## LaYAl2O6 (Fm-3m, no. 225)
DFT (PBEsol) results
remark: without LO-TO splitting
ω_max(Γ): 825 cm⁻¹

## TlInAsCl (Fmmm, no. 69)
DFT-LDA results
remark: without LO-TO splitting
ω_max(Γ): 222 cm⁻¹

## B2 NiAl
SevenNet-l3i5 (machine-learned potential) results
remark: without LO-TO splitting
ω_max(Γ): 275 cm⁻¹

## elpasolite Cs2LiLaCl6, at 1 GPa
PET-OMat-S (machine-learned potential) results
remark: without LO-TO splitting
ω_max(Γ): 277 cm⁻¹

## InAlN2 (P3m1, no. 156), +1% biaxial strain in the (0001) plane, other dimensions held
DFT (PBEsol) results
remark: without LO-TO splitting
ω_max(Γ): 690 cm⁻¹

## ScBiAl2O6 (P-3m1, no. 164)
MACE-MPA-0 (machine-learned potential) results
remark: without LO-TO splitting
ω_max(Γ): 766 cm⁻¹

## CaMgGe (F-43m, no. 216)
r2SCAN meta-GGA results
remark: without LO-TO splitting
ω_max(Γ): 229 cm⁻¹

## Te-I
PBE+D3+SOC results
remark: without LO-TO splitting
ω_max(Γ): 129 cm⁻¹
lab value: highest zone-centre phonon = 144 cm⁻¹ (crystalline tellurium (helical chains), Raman spectroscopy)